Q: What does HSE12s give for WMoTe4 (space group Cmm2)?
A: The calculated bandgap energy is 1.26 eV.

Q: What does RPA@r²SCAN give for WMo (space group P21/m)?
A: The relative energy vs. the Cmmm polymorph is 2.60 meV atom⁻¹.

Q: What does DFT (LDA) give for SrCaZr2N4 (space group P4mm)?
A: The direction-averaged hole mass mh (harmonic mean) is 0.527 m0.

Q: What does DFT-r2SCAN give for SrCaAg2Cu2Si4 (space group C222) (remark: without LO-TO splitting)?
A: The maximum zone-center phonon frequency (no LO-TO splitting) is 409 cm-1.

Q: What does DFT-HSE06 give for LaZrNbO6 (space group P312)?
A: The calculated lowest direct bandgap is 5.396 eV.

Task: estimate the MS2 result for Zn2SnO4 (dizinc stannate) (space group Cmmm).
Answer: formation energy -1.61 eV/atom

Task: estimate the DFT (LDA) result for Y3AgZn2 (space group P-3m1).
Answer: calculated bandgap energy 0.00 eV

Task: estimate the DFT-PBEsol result for IrCuAl4 (space group I422).
Answer: softest optical mode frequency at q = 0 (negative if unstable) 130.2 cm-1, ρab (phonon-limited, 300 K) 15.32 μΩ-cm, phonon resistivity ρph parallel to c at T = 300 K 25.26 μΩ-cm, electron-phonon coupling constant λ 0.510 and mean free path le of conduction electrons at 300 K 6.958 nm

Task: estimate the DFT-r2SCAN result for Sc3Bi2Se (space group Immm).
Answer: crystal density 7.031 g/cm³, avg. NN distance rNN 2.866 Å, unit-cell parameter a 4.094 Å, unit-cell edge length b 5.872 Å, lattice constant c 12.41 Å and average nearest-neighbor distance at the 6-coordinate Bi site 2.964 Å

Q: What does MACE-MPA-0 (machine-learned potential) give for V2Cr2Mo (space group Amm2)?
A: The V/N is 13.2 Å³ per atom.

Experiment gives SO2 (Aea2) at ambient pressure a highest zone-centre phonon of 1322 cm⁻¹ (infrared absorption).
Task: estimate the DFT (LDA) result for SO2 (sulfurous anhydride) (space group Aea2) (at 3 GPa) (remark: without LO-TO splitting).
Answer: maximum zone-center phonon frequency (no LO-TO splitting) 1215 cm-1

Task: estimate the SevenNet-l3i5 (machine-learned potential) result for CaGa2SiN4 (space group I-42m).
Answer: softest optical mode frequency at q = 0 (negative if unstable) 184.3 cm-1